Calculated properties

With SCAN, we obtain for Al5PSb4 (space group #82) (at 1.5 GPa) (remark: doubtful) a me* of 0.33 m0.
Calculations on Ba2SnTe3 (space group P-3m1) with LDA yield an elastic constant C33 of 61.29 GPa, an elastic constant C44 of 37.40 GPa, a Poisson's ratio (Voigt–Reuss–Hill average) of 0.291, a polycrystalline longitudinal elastic wave velocity vl of 3.489 km s⁻¹, a polycrystalline shear wave velocity of 1.894 km s⁻¹ and an elastic Debye temperature θD of 188.7 K.
With HSE06, we obtain for TaFe2 (space group #227) a volume of 14.3 Å3/atom.
With OFR2, we obtain for Hf4ZrSe8Te2 (space group P3m1) a DOS within ~0.4 eV of EF of 0.180 states/eV per atom.
Calculations on trirutile WV2O6 with PBEsol yield a volume of 10.2 Å3/atom. When WV2O6 (P42/mnm) is measured, the volume is 10.54 Å³/atom (diffraction).
Calculations on Ti5VC2 (space group #6) with PBEsol yield a DOS within ~0.2 eV of EF of 0.794 states/eV per atom.
Calculations on Tl4CdHgSi2Te8 (space group #111) with SCAN yield a ΔHf of -0.25 eV/atom.
Calculations on Ba2SrIn2As4 (space group #12) (+0.8% biaxial strain in the (001) plane) with HSE06 yield a calculated Eg (direct) of 0.795 eV, a strain energy of 0.941 meV atom⁻¹ and a direction-averaged in-plane stress σip (positive for tension) of 0.664 GPa.
Calculations on YAuZn (space group #62) with PBEsol yield a DOS within ~0.4 eV of EF of 0.627 states/eV per atom, a Hill shear modulus of 21.41 GPa, a VRH Young's modulus of 59.89 GPa, a Γ-point frequency of the computational cell's topmost phonon branch of 199.4 1/cm, a Poisson's ratio (Voigt–Reuss–Hill average) of 0.399 and a polycrystalline longitudinal elastic wave velocity vl of 3.588 km s⁻¹.
With HSE06, we obtain for MgCdZn4Se6 (space group Cm) a calculated band gap of 2.39 eV.
Calculations on C2H7N3O2 (space group #2) (at 3 GPa) with HISS (remark: doubtful) yield a hole effective mass (harmonic mean over directions) of 2.550 m0.
With PET-OMAD-S (machine-learned potential), we obtain for Na2MgSnSSe3 (space group Cm) a B0 of 29 GPa.
Calculations on PbCd4S3Se2 (space group Imm2) with PET-MAD-S 1.6 (machine-learned potential) (remark: without LO-TO splitting) yield a top zone-centre optical mode of 273 1/cm.
Calculations on Si4GeSn3 (space group #156) (-0.8% biaxial strain in the (0001) plane) with r²SCAN+D3(BJ) yield a volume of 25.2 Å3/atom.
With r2SCAN, we obtain for Ta2Pd2GeSi (space group #26) a ΔHf of -0.52 eV/atom.
With HSE06, we obtain for NiPdZn10 (space group Imm2) a DOS within ~0.4 eV of EF of 0.234 states/eV per atom.